{"compound": "Rb3TaO8", "space_group": "I-42m", "method": "PET-OMAD-S (machine-learned potential)", "average volume per atom [Å³ per atom]": 16.5, "lab value": "volume 16.76 Å³/atom (diffraction)"}
{"compound": "barium tantalum nitride BaTaN3", "space_group": "Cmcm, #63", "method": "HSE12s", "average volume per atom [Å³ per atom]": 17.7}
{"compound": "BaSrScTaO6", "space_group": "Cm", "method": "MACE-MPA-0+D3(BJ) (machine-learned potential)", "average volume per atom [Å³ per atom]": 13.7}
{"compound": "ZrMoS4", "space_group": "Pmmn", "method": "HSE06+D3(BJ)", "average volume per atom [Å³ per atom]": 18.7}
{"compound": "lithium gallium sulfide LiGaS2", "space_group": "I-42d, #122", "method": "rSCAN", "average volume per atom [Å³ per atom]": 19.9, "lab value": "LiGaS2 (Pna21): volume 20.01 Å³/atom (diffraction)"}
{"compound": "Sc-Cu-Al-In compound Sc6Cu4AlIn", "space_group": "I4/mmm, #139", "method": "DFT-PBEsol", "average volume per atom [Å³ per atom]": 17.8}
{"compound": "Rb2CdF2Cl2", "space_group": "I4/mmm, #139", "system": "under an applied pressure of 6 GPa", "method": "vdW-DF3-opt2", "average volume per atom [Å³ per atom]": 20.5}
{"compound": "hafnium sulfide HfS", "space_group": "I41md, #109", "method": "DFT-r2SCAN", "average volume per atom [Å³ per atom]": 17.1}
{"compound": "Ga3NSb2", "space_group": "I-4m2, #119", "method": "HSEsol", "average volume per atom [Å³ per atom]": 21.3}
{"compound": "Sc-Cu-Zn compound ScCu4Zn", "space_group": "F-43m, #216", "method": "LDA+U", "average volume per atom [Å³ per atom]": 12.9}
{"compound": "Ta-Ag compound TaAg2", "space_group": "Cmcm, #63", "method": "DFT-PBEsol", "average volume per atom [Å³ per atom]": 16.8}
{"compound": "CaCu", "space_group": "Pm-3m", "method": "BEEF-vdW", "average volume per atom [Å³ per atom]": 23.5}
{"compound": "titanium tin indium oxide Ti5SnIn2O2", "space_group": "I4/mmm, #139", "method": "MACE-MPA-0 (machine-learned potential)", "average volume per atom [Å³ per atom]": 15.9}
{"compound": "Ca-Mg-Ga compound CaMgGa3", "space_group": "I-4m2, #119", "method": "BEEF-vdW", "average volume per atom [Å³ per atom]": 21.7}
{"compound": "Ge3N4", "space_group": "I-43d, #220", "method": "DFT-r2SCAN", "average volume per atom [Å³ per atom]": 11.3}
{"compound": "Mg-Ni-Cu compound Mg3Ni2Cu", "space_group": "Cmmm, #65", "method": "DFT-r2SCAN", "average volume per atom [Å³ per atom]": 14.2}
{"compound": "barium silver copper sulfide Ba2AgCuS4", "space_group": "P4/mmm, #123", "method": "DFT-PBEsol", "average volume per atom [Å³ per atom]": 24.2}
{"compound": "Ti6AlInN2", "space_group": "Fm-3m", "method": "HISS", "average volume per atom [Å³ per atom]": 13.9}
{"compound": "Au6LiAgZn4", "space_group": "I4/mmm", "method": "AM05", "average volume per atom [Å³ per atom]": 15.6}
{"compound": "NbTaAl10", "space_group": "P312", "method": "PET-OMat-S (machine-learned potential)", "average volume per atom [Å³ per atom]": 16.3}
{"compound": "HfAu4Zn3", "space_group": "P4/mmm", "method": "r2SCAN+SOC", "average volume per atom [Å³ per atom]": 16.6}
{"compound": "MgZn5S3Se3", "space_group": "P3m1", "method": "DFT-r2SCAN", "average volume per atom [Å³ per atom]": 21.6}
{"compound": "B2 TiCo", "space_group": "Pm-3m, #221", "method": "DFT-PBEsol", "average volume per atom [Å³ per atom]": 12.7}
{"compound": "ordered Ni2Si0.5Ge0.5", "space_group": "Imma, #74", "method": "DFT-HSE06", "average volume per atom [Å³ per atom]": 11.6}
{"compound": "barium calcium beryllium nitride Ba3CaBe2N4", "space_group": "Amm2, #38", "method": "LAK", "average volume per atom [Å³ per atom]": 19.7}
{"compound": "lanthanum niobium oxide LaNbO4", "space_group": "P21/c, #14", "method": "DFT-r2SCAN", "average volume per atom [Å³ per atom]": 14.1, "lab value": "LaNbO4 (C2/c): volume 13.85 Å³/atom (diffraction)"}
{"compound": "CsIBr2", "space_group": "P63/mmc", "method": "SevenNet-l3i5 (machine-learned potential)", "average volume per atom [Å³ per atom]": 63.2}
{"compound": "gallium tantalum niobium oxide Ga2TaNbO8", "space_group": "P2, #3", "method": "mBEEF", "average volume per atom [Å³ per atom]": 10.7}
{"compound": "Sn6S5Se", "space_group": "P-3m1", "method": "DFT-r2SCAN", "average volume per atom [Å³ per atom]": 24.9}
{"compound": "AsSeCl", "space_group": "C2/m, #12", "method": "rVV10", "average volume per atom [Å³ per atom]": 25.3}
{"compound": "Ba-Sr-Pd-Ag compound BaSrPdAg", "space_group": "Amm2, #38", "system": "-2% (001) biaxial strain", "method": "DFT-PBEsol", "average volume per atom [Å³ per atom]": 29.1}
{"compound": "Ga2Al2BP5", "space_group": "R3m, #160", "system": "+1% (10-10) biaxial strain", "method": "DFT-r2SCAN", "average volume per atom [Å³ per atom]": 19.0}